Calculated properties

HSE06@PBE run on orthorhombic BaPbZr2O6 (Amm2, no. 38) finished: calculated smallest valence-to-conduction band gap at the same k-point = 5.117 eV
PBEsol run on trigonal MgZnO2 (P3m1, no. 156), under uniaxial strain of +1.5% in the [0001] direction finished: calculated smallest valence-to-conduction band gap at the same k-point = 1.663 eV; vs experiment: MgZnO2 (alloy, P63mc): band gap = 4.5 eV (film)
r2SCAN run on filled skutterudite CeRu4P12, pressurized to 4 GPa finished: calculated smallest valence-to-conduction band gap at the same k-point = 0.331 eV; vs experiment: CeRu4P12 (filled skutterudite, Im-3) at ambient pressure: band gap = 0.08 eV (NMR)
HSE06@PBE run on rhombohedral Na2TaNbO6 (R3, no. 146), +2% equibiaxial strain in (0001), other strain components zero finished: calculated smallest valence-to-conduction band gap at the same k-point = 4.583 eV